DFT results

ordered GaAs0.4Sb0.6 in R-3m, No. 166 | PBEsol | theoretical VBM–CBM gap: 0.00 eV
ordered BaZr0.75Ti0.25O3 in P4/mmm, No. 123 | r2SCAN | theoretical VBM–CBM gap: 2.24 eV
In5AlP4As2 in P3m1, No. 156, +3% biaxial strain in the (11-20) plane, other dimensions held | HSEsol | theoretical VBM–CBM gap: 0.47 eV
Lu2Ni2O7 in Fd-3m, No. 227 | LDA+U | theoretical VBM–CBM gap: 0.45 eV
ordered Sn0.5Ge0.25Si0.25O2 in I-4, No. 82 | TASK | theoretical VBM–CBM gap: 3.28 eV
W6CoPtNi4 in Amm2 | HSE06 | theoretical VBM–CBM gap: 0.00 eV
Ba2WO5 in Pnma, No. 62, +1% biaxial strain in the (001) plane | HSE06 | theoretical VBM–CBM gap: 4.30 eV [experiment: unstrained Ba2WO5 (Pnma): band gap = 3.9 eV (powder, UV-vis diffuse reflectance)]
ZrMoSe4 in Cm, No. 8, on the lattice of TiMoSe4 | r²SCAN+SOC | theoretical VBM–CBM gap: 0.00 eV
CoAgRu6 in P2/m | r2SCAN | theoretical VBM–CBM gap: 0.00 eV
CsTlIn2Cl4 in P2/m, No. 10 | HSE12 | theoretical VBM–CBM gap: 3.14 eV
AlW4 in I4/m, No. 87 | WC | theoretical VBM–CBM gap: 0.00 eV
Mo2Ru7Co3 in Pm, No. 6 | PBEsol | theoretical VBM–CBM gap: 0.00 eV
CsYMnCl6 in P312, No. 149 | DD-r²SCANH | theoretical VBM–CBM gap: 7.76 eV
K2Ba2SbBi in P4mm, No. 99 | CAM-B3LYP | theoretical VBM–CBM gap: 3.37 eV
Zr2Ge in P4/nmm, No. 129 | HSE06 | theoretical VBM–CBM gap: 0.00 eV
TeSe in P1, +0.5% uniaxial strain along [100] | HSE06+D3 | theoretical VBM–CBM gap: 1.38 eV [experiment: unstrained Se0.5Te0.5 (alloy, P3121): optical gap = 0.75 eV (approximate, nominal composition, optical absorption)]